Computed values

Ac3LiNa2Sb3H3 (R32)
functional: DFT-PBEsol
density: 6.957 g/cm³
mean distance to the nearest neighbour: 2.446 Å
lattice constant a: 8.180 Å
lattice constant c: 13.62 Å
mean distance from Li to its nearest neighbour: 2.192 Å
mean distance from Na to its nearest neighbour: 2.266 Å

AuPd2RhMg4 (R-3m)
functional: DFT (r2SCAN)
remark: without LO-TO splitting
highest zone-center phonon: 300 cm-1

Cd4ZnS4Se (R3m), +2.4% biaxial strain in the (0001) plane
functional: DFT (r2SCAN)
static dielectric constant: 10

SnSi13 (R3m)
functional: rVV10
remark: doubtful: it includes the strain energy of another functional's geometry
formation energy: 0.1 eV/atom

LaYGa2Ge2 (P-3m1)
functional: DFT-PBEsol
remark: without LO-TO splitting
highest zone-center phonon: 260 cm-1

sphalerite-type cadmium(II) selenide
functional: PET-OMAD-S (machine-learned potential)
volume: 28 Å³/atom
experiment: CdSe (P63mc): volume = 28.05 Å³/atom (diffraction)

CGa4Cl6O (R3m)
functional: RS-DDH
computed band gap: 4.5 eV

Heusler TiNi2Ga (Fm-3m)
functional: WC
density of states within about 0.2 eV of the Fermi level: 0.833 states/eV per atom
mean Fermi velocity: 2.785 10⁵ m/s

MgZn3O4 (Cmmm), -1.6% uniaxial strain along [100]
functional: DFT (r2SCAN)
mean lattice thermal conductivity at 300 K: 10.33 W/(m K)
mean lattice thermal conductivity at 300 K with a single isotope of each element: 10.47 W/(m K)

ZnHgSe2 (Pmn2_1)
functional: DFT (r2SCAN)
formation energy: -0.5 eV/atom

Nb2Sr2S7 (Cmc2_1)
functional: MACE-MPA-0 (machine-learned potential)
remark: doubtful: it relaxed to a cell whose proportions differ from the given one's by over 8%
volume: 25 Å³/atom

CaInAuAl (Cmc21)
functional: PET-OMat-S (machine-learned potential)
lowest optical phonon at the zone centre (negative if imaginary): 60.67 cm⁻¹

Ir6WZr (P-6m2), cell parameters taken from TaWIr6
functional: DFT-PBEsol
computed band gap: 0.0 eV

Pb3CGe2 (I-4m2)
functional: DFT (r2SCAN)
lowest optical phonon at the zone centre (negative if imaginary): 28.66 cm⁻¹

AuRbS2 (P4/mbm)
functional: BEEF-vdW
elastic constant C33: 98.98 GPa
elastic constant C44: 7.77 GPa
Poisson's ratio (Hill average): 0.283
longitudinal speed of sound in a polycrystal: 2.756 km/s
transverse speed of sound in a polycrystal: 1.516 km/s
elastic Debye temperature: 164.7 K

AuCs2As (Cmcm)
functional: DFT (LDA)
formation energy: -0.6 eV/atom

Hf2SnS2Se4 (C2)
functional: DFT (LDA)
remark: doubtful: it includes the strain energy of another functional's geometry
formation energy: -1.0 eV/atom

Mn2SrSb2 (P-3m1), +2% (0001) biaxial strain
functional: SevenNet-l3i5 (machine-learned potential)
remark: not the ground state; doubtful: it relaxed to a cell whose proportions differ from the given one's by over 8%
lowest optical phonon at the zone centre (negative if imaginary): 44.23 cm⁻¹

Nb2Mo2V3CrC4 (I4mm)
functional: DFT (r2SCAN)
volume: 12 Å³/atom

InGa4AlSb6 (P3m1), -3% uniaxial strain along [11-20]
functional: SOGGA
lowest optical phonon at the zone centre (negative if imaginary): 24.40 cm⁻¹

HgZn4MgO6 (C2)
functional: DFT-PBEsol
remark: doubtful: the cell and its end members may not have kept one structure
energy of mixing from Mg5HgO6 and Zn5HgO6 in the C2/m structure: -0.734 meV/atom

HfGaAs (P4/nmm)
functional: hybrid DFT (HSE06)
computed band gap: 0.0 eV

ruthenium diboride (Pmmn), +1% (100) biaxial strain
functional: HISS
volume: 9 Å³/atom
experiment: unstrained RuB2 (Pmmn): volume = 8.97 Å³/atom (diffraction)

MgZnSe2 (R3m)
functional: RS-DDH
computed band gap: 2.9 eV

CrMo3 (Immm), (001) in-plane biaxial strain of +2%, no out-of-plane cell relaxation
functional: DFT (r2SCAN)
density of states within about 0.2 eV of the Fermi level: 0.631 states/eV per atom
mean Fermi velocity: 6.166 10⁵ m/s
energy relative to the unstrained cell: 21.27 meV/atom
mean in-plane stress, positive in tension: 10.99 GPa

PtIrTi4 (P4/mmm)
functional: hybrid DFT (HSE06)
elastic constant C33: 243.1 GPa
elastic constant C44: 123.9 GPa
Poisson's ratio (Hill average): 0.282
longitudinal speed of sound in a polycrystal: 5.571 km/s
transverse speed of sound in a polycrystal: 3.069 km/s
elastic Debye temperature: 409.2 K

SnSc2O (R-3m)
functional: DFT (LDA)
density of states within about 0.2 eV of the Fermi level: 0.490 states/eV per atom
mean Fermi velocity: 4.862 10⁵ m/s

RhPtMo6 (Pm-3)
functional: SCAN+rVV10
volume: 15 Å³/atom

Sr2YLaIr (P4/mmm)
functional: hybrid DFT (HSE06)
lowest optical phonon at the zone centre (negative if imaginary): 49.03 cm⁻¹

Fe2SnGe (P4/mmm)
functional: DFT-PBEsol
formation energy: 0.1 eV/atom

ZnHgS2 (Pmn21), +1.5% biaxial strain in the (001) plane, other dimensions held
functional: DFT (r2SCAN)
computed smallest direct gap: 0.884 eV

GaCdZr4 (I422), uniaxial [110] strain of +2%, laterally clamped
functional: DFT-PBEsol
density of states within about 0.2 eV of the Fermi level: 0.999 states/eV per atom
energy relative to the unstrained cell: 4.159 meV/atom
uniaxial stress, positive in tension: 3.206 GPa